Simulation summary

## V (space group Pm-3n), (001) surface, 8.9 Å film
DFT (r2SCAN) results
average nearest-neighbour interatomic distance: 2.412 Å
z_max − z_min of the slab's atomic positions: 7.368 Å
shortest interatomic distance: 2.234 Å

## h-yttrium indium oxide
HSE12s results
theoretical largest gap near EF: 3.900 eV
theoretical occupied-unoccupied gap: 3.900 eV
observed: band gap 3.8 eV (powder, diffuse reflectance edge)

## lead hafnate(110) surface (space group C2/m, No. 12), slab thickness = 11.2 Å
DFT (PBEsol) results
specific surface energy: 0.6 J/m2

## La4GaSb (space group C2/c)
DFT (r2SCAN) results
mean atomic volume: 32 A^3/atom

## Hf₄SnS₁₀ (space group C2/m, No. 12), two-dimensional (2D) nanosheet, 1L
HSE06+D3 results
cleaving energy: 0.2 J/m2

## Co₄PdNi (space group Amm2, No. 38)
PBEsol+DMFT results
largest paramagnetic-state d-shell local moment at long times: 1.018 Bohr magnetons
highest instantaneous on-site magnetic moment of the d electrons: 1.698 Bohr magnetons
ratio of the quasiparticle effective mass to the band mass: 2.412

## Ga₅Al₂As₃Sb₄ (space group Imm2, No. 44)
DFT (PBEsol) results
theoretical occupied-unoccupied gap: 0.000 eV

## Ga2AlAsSe3 (space group Cm), Ge substituting for Al, 1 in 6
MACE-MPA-0 (machine-learned potential) results
ΔE_sub: 1.6 eV

## Sc₃PtGa₂Al₃ (space group P-62m, No. 189)
MACE-MPA-0 (machine-learned potential) results
formation energy: -0.8 eV atom⁻¹

## open-framework Si (Si24) (space group Cmcm), Be substituting for Si (site 3 of 3), 1 in 36
DFT (r2SCAN) results
lattice parameter along the a axis: 3.738 Å
b-axis length: 10.73 Å
cell length c: 12.80 Å
average of the 4 shortest interatomic distances from the doping site: 2.235 Å
per-atom volume change ΔV/V0: -1.442 %

## Ba₃Sr₃Ir₃Al₂Ga (space group Cm, No. 8)
SG4 results
mean atomic volume: 34 A^3/atom

## AuCu14Zn (space group Amm2), neutral N interstitial, 48-atom cell, from the pure elements
DFT (PBEsol) results
energy of formation: 1.5 eV

## RbK₂Ag₃C₆ (space group C2/m, No. 12)
TM results
conduction-band effective mass: 0.60 m0

## V₅Mo(010) surface (space group C2/m, No. 12), slab thickness = 8.5 Å
r2SCAN+rVV10 results
work function: 4.9 eV

## Sc2Ga3AlN6 (space group C2/m), (100) surface, 9.1 Å film
hybrid DFT (HSE06) results
theoretical electronic band gap: 2.3 eV

## Cs₂BaCd₂O₄(010) surface (space group C2/m, No. 12), slab thickness = 4.0 Å
hybrid DFT (HSE06) results
average nearest-neighbour interatomic distance: 2.254 Å
z_max − z_min of the slab's atomic positions: 2.888 Å
shortest interatomic distance: 2.030 Å

## Sc2CoSnO6 (space group R3), P substituting for O (site 1 of 2), 1 in 24
DFT (r2SCAN) results
ΔE_sub: 6.7 eV

## MnCu₂In(110) surface (space group Fm-3m, No. 225), slab thickness = 8.6 Å
AM05 results
remark: doubtful
spin polarization near the Fermi level: -20.63 %

## Mn₅Fe₂Ni₃(110) surface (space group P4/mmm, No. 123), slab thickness = 6.0 Å
DFT (r2SCAN) results
work function: 4.4 eV

## ordered K₀.₅Na₀.₅PbBr₃ (space group R3, No. 146)
hybrid DFT (HSE06) results
theoretical largest gap near EF: 3.507 eV
theoretical occupied-unoccupied gap: 3.507 eV

## TaNb2WP4 (space group Pmm2), neutral Ta-on-Nb antisite (site 1 of 2), 32-atom cell, from the pure elements
DFT (PBEsol) results
energy of formation: 0.2 eV

## Mn₂FeSn(110) surface (space group F-43m, No. 216), slab thickness = 6.3 Å
DFT (PBEsol) results
work function: 4.4 eV

## WMoS4 (space group Cm), Bi substituting for Mo (site 1 of 2), 1 in 6
r2SCAN+D3(BJ)-ATM results
remark: doubtful
total magnetization of the cell: 0.340 Bohr magnetons
largest on-site spin moment: 0.111 Bohr magnetons

## Ba₄As₂O (space group I4mm, No. 107)
MACE-MPA-0 (machine-learned potential) results
formation energy: -1.5 eV atom⁻¹